First-principles data

When CdSe (wurtzite, P63mc) is measured, the band gap is 1.75 eV (300 K).
Task: estimate the HSE06 hybrid DFT result for CdSe in P3221.
Answer: calculated band-gap energy 0.84 eV

Q: What does DFT-LDA give for InBSb2 in R3m?
A: The density of states within about 0.2 eV of the Fermi energy is 0.193 states/eV per atom and the average Fermi velocity is 4.493 10⁵ m/s.

Task: estimate the DFT (PBEsol) result for TiNiAl2 in I4/mmm (+4.5% uniaxial strain along [001], other dimensions held).
Answer: density of states within about 0.2 eV of the Fermi energy 1.083 states/eV per atom, average Fermi velocity 2.031 10⁵ m/s and maximum site-projected spin moment 0.004 μB

In the lab, GaAs (F-43m) shows a Debye temperature of 345 K (calorimetric, low-temperature T^3 limit of the heat capacity).
Q: What does GFN1-xTB (tight binding) give for B1 GaAs?
A: The Θ_D (elastic) is 232.8 K.

In experiments on TiC (Fm-3m), the volume is 10.13 Å³/atom (diffraction).
Q: What does vdW-DF-cx give for rock-salt TiC?
A: The volume per atom is 10.0 Å^3/atom.

Task: estimate the PBE0@PBE result for KLi3GeO4 in P-1 (-1% biaxial strain in the (001) plane).
Answer: calculated minimum direct band gap 6.261 eV

Experiment gives unstrained Si3N4 (cubic spinel, Fd-3m) a band gap of 4.8 eV (powder, soft X-ray absorption and emission spectroscopy).
Task: estimate the HSE06@PBE result for spinel Si3N4 (-0.5% biaxial strain in the (001) plane).
Answer: calculated minimum direct band gap 4.658 eV

Q: What does SevenNet-l3i5 (machine-learned potential) give for Li2MnO2 in P-3m1 (remark: without LO-TO splitting)?
A: The highest Γ-point phonon frequency is 539 1/cm.